Ca2ScNbO6 in No. 123 was studied in GW (G0W0 from PBE), where its calculated bandgap equals 2.82 eV.
Within rev-vdW-DF2, chromous bromide (CrBr2) in No. 2 is found to have a maximum spin magnetic moment on a single atom of 3.607 μB.
defect chalcopyrite cadmium selenogallate in No. 82 was studied in DFT-PBEsol, where its frequency of the lowest Γ-point optical mode (negative values denote imaginary frequencies) equals 63.57 cm⁻¹, its mean high-frequency relative permittivity equals 7.791 and its mean long-wavelength refractive index equals 2.791. In experiments on CdGa2Se4 (I-4), the electronic permittivity is 6.7 (in the basal plane).
LiLaHfZrO6 in No. 82 was studied in SevenNet-l3i5 (machine-learned potential), where its ΔHf equals -3.16 eV atom⁻¹.
Within DFT-r2SCAN, ZrHf2TaSi8 in C222 is found to have an average DOS within approximately ±0.4 eV of the Fermi level of 0.243 states/eV per atom.
Within rev-vdW-DF2, Sn2Si4C3Ge3 in No. 156 is found to have a ΔHf of 0.42 eV atom⁻¹.
Within rigid-ion Morse (force field), ordered Sn0.25Ge0.25Si0.5O2 in No. 6 (-0.75% biaxial strain in the (001) plane) is found to have an E_strained − E_unstrained of 1.488 meV atom⁻¹ and an average in-plane normal stress (+ tensile, − compressive) of -3.395 GPa.
Within DFT (LDA), Zn2GaAl3O8 in Cm (+1% uniaxial strain along [010]) (remark: doubtful) is found to have a directional harmonic mean hole mass ⟨1/mh*⟩⁻¹ of 1.470 m₀.
heazlewoodite-type nickel subselenide was studied in DFT-PBEsol, where its density equals 7.633 g/cm³, its ⟨dNN⟩ equals 2.339 Å, its length of lattice vector a equals 5.944 Å, its lattice parameter c equals 7.126 Å and its mean bond length between the Se site and its 6 nearest neighbours equals 2.353 Å. As measured, it has a density of 7.2 g/cm³ (rhombohedral, pycnometer) and a = 6.029, c = 7.249 Å (diffraction).
Within AM05, AgCu11Al4 in No. 115 (+1.5% biaxial strain in the (001) plane) is found to have a calculated bandgap of 0.00 eV.
Within SevenNet-l3i5 (machine-learned potential), SrCaRu2O6 in Imm2 (+2% uniaxial strain along [100]) is found to have a cell volume per atom of 12.3 Å^3/atom.
BaSrZr2O6 in Pmm2 was studied in MACE-MPA-0 (machine-learned potential), where its GH equals 73.69 GPa, its Young's modulus (Voigt–Reuss–Hill average) equals 188.6 GPa, its ν (Hill average) equals 0.280, its longitudinal sound velocity vl (polycrystalline) equals 6.604 km/s, its vt (polycrystal) equals 3.653 km/s and its Debye temperature from elastic wave velocities equals 489.9 K.